1. CdSnZnO3 (Pmm2): GGA-PBEsol formation enthalpy -1.10 eV per atom
2. cubic CO2 (Fm-3m, No. 225): PW91 formation enthalpy 2.12 eV per atom
3. hexagonal WMoS2Se2 (P-6m2, No. 187): LDA (remark: doubtful: it includes the strain energy of another functional's geometry) formation enthalpy -0.86 eV per atom
4. orthorhombic KCoInF6 (Imma, No. 74): PBE+U formation enthalpy -2.74 eV per atom
5. BeCd2HgS4 (Pm): PET-OMAD-S (machine-learned potential) formation enthalpy -0.59 eV per atom
6. tetragonal TiRhCoAl (P4mm, No. 99): LDA (remark: doubtful: it includes the strain energy of another functional's geometry) formation enthalpy -0.75 eV per atom
7. hexagonal Sc7V (P-6m2, No. 187): PET-OMat-S (machine-learned potential) formation enthalpy 0.12 eV per atom
8. WNiP8 (P-31c): GGA-PBE formation enthalpy -0.26 eV per atom
9. orthorhombic BaSrHf2O6 (Cmmm, No. 65): GGA-PBEsol formation enthalpy -3.47 eV per atom
10. hexagonal AuCu (P-6m2, No. 187): GGA-PBE formation enthalpy 0.03 eV per atom [observed: AuCu (P4/mmm): formation enthalpy = -18 kJ/mol]
11. orthorhombic WMoIrPt (Pmm2, No. 25): GGA-PBE formation enthalpy -0.32 eV per atom
12. C14 ZrMn2: GGA-PBEsol formation enthalpy -0.23 eV per atom [observed: formation enthalpy = -74.1 kJ/mol (powder, high-temperature direct synthesis calorimetry)]
13. rhombohedral YLaAl2O6 (R3, No. 146): GGA-PBEsol formation enthalpy -3.19 eV per atom
14. orthorhombic CsAuAgCl3 (Ama2, No. 40): PBE+D4 formation enthalpy -0.89 eV per atom
15. β-Ga2O3 (C2/m, No. 12): BLYP (remark: doubtful: it includes the strain energy of another functional's geometry) formation enthalpy -1.90 eV per atom [observed: formation enthalpy = -1089 kJ/mol, or -2.258 eV/atom (298 K, Kubaschewski thermochemical tables)]
16. monoclinic In2GaN3 (Cc, No. 9): SevenNet-0 (machine-learned potential) formation enthalpy -0.11 eV per atom
17. monoclinic Sn2Ge6Se5Te3 (Pm, No. 6): r2SCAN+rVV10 (remark: doubtful: it includes the strain energy of another functional's geometry) formation enthalpy -0.16 eV per atom
18. hexagonal TiWGe (P-62m, No. 189): PET-OMat-S (machine-learned potential) formation enthalpy -0.28 eV per atom
19. trigonal NiCu5 (P-3m1, No. 164): MACE-MPA-0 (machine-learned potential) formation enthalpy 0.00 eV per atom
20. cubic MgZnAl4O8 (F-43m, No. 216): GGA-PBE formation enthalpy -2.81 eV per atom
21. trigonal Ba3ZrTi2O9 (P-3m1, No. 164): MACE-MPA-0 (machine-learned potential) formation enthalpy -3.27 eV per atom
22. wurtzite SnC (P63mc, No. 186): MACE-MPA-0 (machine-learned potential) formation enthalpy 0.74 eV per atom
23. ThPd2Ge2 (I4/mmm): GGA-PBEsol formation enthalpy -0.86 eV per atom
24. monoclinic Na4V7NiO16 (Pm, No. 6): PBE+U formation enthalpy -2.34 eV per atom